Simulation summary

Crystal, Space group, Case, Theory, Remark, Result, lab value
monoclinic Li3CuB4C4, "P2/m, No. 10", -, DFT-PBE, -, enthalpy of formation -0.25 eV/atom, -
monoclinic In5GaSb3As3, "Cm, No. 8", -, DFT-PBEsol, -, enthalpy of formation -0.12 eV/atom, -
cubic EuSe, "Fm-3m, No. 225", lattice fixed to that of EuS, DFT-PBE, -, net spin moment 3.49 μ_B/atom, "unstrained EuSe (NaCl type, Fm-3m): saturation moment per atom = 3.35 μB (0 K, ferromagnetic state in applied field)"
tetragonal perovskite KNbO3, -, -, r2SCAN+D3(BJ), -, volume per atom 12.8 Å³ per atom, volume = 12.98 Å³/atom (diffraction)
orthorhombic GaAlSe3, "Pmn21, No. 31", -, DFT-PBE, -, enthalpy of formation -0.61 eV/atom, -
galena (PbS), -, +0.8% [001] uniaxial strain, DFT-r2SCAN, -, volume per atom 26.7 Å³ per atom, "unstrained PbS (Fm-3m): volume = 25.91 Å³/atom (150 K, diffraction)"
tetragonal K2TaBiO6, "P4/mmm, No. 123", lattice fixed to that of K2TaNbO6, DFT-PBE, -, mean NN distance 2.162 angstrom; ⟨d⟩ from the Bi site to its 6 NNs 2.049 angstrom, -
baddeleyite-type TiO2, P21/c, -0.8% biaxial strain in the (001) plane, DFT-PBE, -, "ΔE vs. the undeformed cell 1.532 meV atom⁻¹; average in-plane normal stress (+ tensile, − compressive) -3.084 GPa", -
tetragonal MoGeSi, "I4mm, No. 107", -, DFT-PBEsol, -, volume per atom 14.1 Å³ per atom, -
orthorhombic YLiS2O8, "Amm2, No. 38", at a pressure of 15 GPa, DFT (LDA), -, a 6.296 angstrom; b 6.414 angstrom; cell parameter along the c axis 5.837 angstrom; ρ_calc 4.057 g/cc; mean NN distance 1.562 angstrom; minimum distance from O to its nearest neighbors 1.445 angstrom, -
orthorhombic ordered Sn0.125Si0.875, "Amm2, No. 38", -, HSE06@PBE, "doubtful: the step to a band edge, which was taken from another method's bands, may not hold here", theoretical energy band gap 0.71 eV, -
trigonal Ti3Ta3Al2C4, "P-3m1, No. 164", biaxially strained by +0.8% in the (11-20) plane, optB88-vdW, -, DOS within ~0.4 eV of E_F 0.300 states/eV per atom, -
tetragonal NaYCdN2, "P-4m2, No. 115", -, AM05, -, volume per atom 19.9 Å³ per atom, -
hexagonal FeI3, "P63/mcm, No. 193", -, rev-vdW-DF2, -, DOS within ~0.2 eV of E_F 0.854 states/eV per atom; degree of spin polarisation around E_F -85.57 %; largest atomic spin magnetic moment 1.047 μ_B, -
cubic FeCo, "Pm-3m, No. 221", lattice fixed to that of FePd, DFT-PBEsol, -, DOS within ~0.2 eV of E_F 0.572 states/eV per atom; average v_F 4.068 10⁵ m/s; degree of spin polarisation around E_F -41.18 %; largest atomic spin magnetic moment 3.032 μ_B, "unstrained Fe0.5Co0.5 (alloy): ordered moment = 2.9 μB (for Fe, neutron diffraction)"
orthorhombic Al2O3, "Pnnm, No. 58", at a pressure of 8 GPa, DFT-PBE, -, ρ_calc 2.964 g/cc; mean NN distance 1.717 angstrom; minimum distance from O to its nearest neighbors 1.673 angstrom; longest center-to-vertex distance in the O coordination polyhedron 1.810 angstrom; relative volume change -17.32 %, "Al2O3 (corundum, R-3c) at ambient pressure: density = 4 g/cm³ (298 K)"
rhombohedral InGaO3, "R3c, No. 161", +4.5% [0001] uniaxial strain, PBE+D3(BJ), -, theoretical energy band gap 1.62 eV, "unstrained InGaO3 (β-Ga2O3 type, C2/m): band gap = 3.3 eV (approximate)"
MnFe2Co4Ni5, Pmmm, +1.2% uniaxial strain along [001], r2SCAN+rVV10, -, net spin moment 1.60 μ_B/atom, -
WMo3, Pmma, +1.2% uniaxial strain along [001], DFT-PBEsol, -, volume per atom 15.5 Å³ per atom, -
tetragonal Zr2Si, "I4/mcm, No. 140", lattice fixed to that of Ta2Si, DFT-PBEsol, -, ρλ figure of merit for c-axis transport 12.00 10⁻¹⁶ Ω m², -
tetragonal InLiO, "P4/mmm, No. 123", -, DFT-PBEsol, -, DOS within ~0.4 eV of E_F 0.164 states/eV per atom; highest Γ-point phonon frequency of the simulation cell 423.8 cm^-1, -
monoclinic ordered Ta0.5Nb0.5GeSi, "Cm, No. 8", -, DFT-PBE, -, theoretical energy band gap 0.00 eV, -
HfNbTi2Si4, Pmmm, +1.6% biaxial strain in the (100) plane, DFT-PBEsol, -, longest center-to-vertex distance in the Hf coordination polyhedron 2.958 angstrom; strain component in the direction normal to (100) -1.487 %, -
ScAlN2, P3m1, -, PET-OMAD-S (machine-learned potential), -, volume per atom 12.2 Å³ per atom, -
tetragonal Sn5MgO6, "P4mm, No. 99", -, PBE+D3(BJ), -, electron effective mass 0.34 m_0, -
Pb2SSe, R-3m, -, LDA (VWN), doubtful: it includes the strain energy of another functional's geometry, energy per atom referenced to the Amm2 structure -45.70 meV atom⁻¹, -
orthorhombic ordered W0.75Mo0.25C, "Imm2, No. 44", -, MACE-MPA-0 (machine-learned potential), -, Hill shear modulus 227.7 GPa; E_Hill 586.1 GPa; Poisson's ratio ν_H in the Hill approximation 0.287; polycrystalline longitudinal sound velocity 7.359 km s⁻¹; transverse acoustic velocity v_T in polycrystalline form 4.021 km s⁻¹; θ_D^el 614.5 K, -
BaAl2HfO6, P4/mmm, -, DFT-r2SCAN, -, direction-averaged hole mass m_h (harmonic mean) 2.015 m_0, -
orthorhombic ordered Hf0.5Zr0.5O2, "Pmmn, No. 59", -, B3LYP, -, theoretical direct band gap 6.203 eV, -
tetragonal CdPbO2, "P4mm, No. 99", at a pressure of 6 GPa, GLLB-SC, -, direction-averaged hole mass m_h (harmonic mean) 0.455 m_0, -
cubic perovskite BaZrO3, -, Amm2 symmetry before relaxation, DFT-PBE, without LO-TO splitting, top zone-centre optical mode 470 cm^-1, "highest zone-centre phonon = 516 cm⁻¹ (cubic perovskite, single crystal, infrared reflectivity with Kramers-Kronig analysis)"
La, Im-3m, -, SCAN, -, volume per atom 37.8 Å³ per atom, La (Fm-3m): volume = 37.30 Å³/atom (diffraction)